Computed values

crystal, symmetry, lab value, method, V/N [Å3/atom]
La2ZnIn, No. 123, -, r2SCAN meta-GGA, 28.7
KLa2RuO6, No. 14, -, r2SCAN meta-GGA, 14.8
Ti6ZnAs2, No. 189, -, r2SCAN meta-GGA, 16.0
CuPtCrO6, No. 15, -, r2SCAN+U, 10.2
SrSc2Se4, No. 10, -, r2SCAN+rVV10, 26.8
SrNi2P2, No. 129, -, r2SCAN meta-GGA, 15.5
Sc2VNi9, No. 123, -, r2SCAN meta-GGA, 11.8
V6CN2, P42/mnm, -, r2SCAN meta-GGA, 10.7
Zr4ReZn3, P4/mmm, -, r2SCAN meta-GGA, 18.3
CaGe(BO3)2, C2/c, -, r2SCAN meta-GGA, 10.2
La2Mg4RhPt, No. 38, -, r2SCAN meta-GGA, 23.2
La4RhIrAu2, No. 10, -, r2SCAN meta-GGA, 27.8
Sc2Hf5Zr4, No. 12, -, r2SCAN meta-GGA, 23.0
Ir5Ga3, Cmmm, -, r2SCAN meta-GGA, 14.1
BaSrZn2F8, I-4, -, r2SCAN meta-GGA, 15.5
La5In2Si2, No. 64, -, r2SCAN meta-GGA, 30.4
Ba4NiGa3, No. 25, -, r2SCAN meta-GGA, 33.0
GdMnFeGe2, No. 119, -, r2SCAN meta-GGA, 17.5
SrPd2Ge2, No. 129, -, r2SCAN meta-GGA, 19.8
Ba4Mg6F19, I23, -, r2SCAN meta-GGA, 14.6
KFeScS3, P21/m, -, r2SCAN meta-GGA, 23.2
Pt4Cu3B3, No. 220, -, r2SCAN meta-GGA, 11.8
Sr4Pd5Zn3, No. 187, -, r2SCAN meta-GGA, 23.9
Dy2CuB8O16, No. 14, volume = 9.87 Å³/atom (diffraction), r2SCAN+U, 9.8
K3Tl3NiF8, No. 166, -, r2SCAN+U, 19.9
NaLiCr2Se4, No. 74, -, r2SCAN meta-GGA, 19.5
Fr2HfSe3, No. 63, -, r2SCAN+rVV10, 37.8
CrP2 (chromium diphosphide), No. 36, -, r2SCAN meta-GGA, 12.8
C12H24B2F8GdNa5O21, R32, -, r2SCAN+rVV10, 9.7
Ca2Pt2Si3, No. 63, -, r2SCAN meta-GGA, 18.3
C17H14O6S, No. 2, -, r2SCAN+rVV10, 9.7
Cs(H3PO4)(H2PO4), P21/c, Cs(H3PO4)(H2PO4) (P-1): volume = 12.22 Å³/atom (diffraction), r2SCAN meta-GGA, 12.5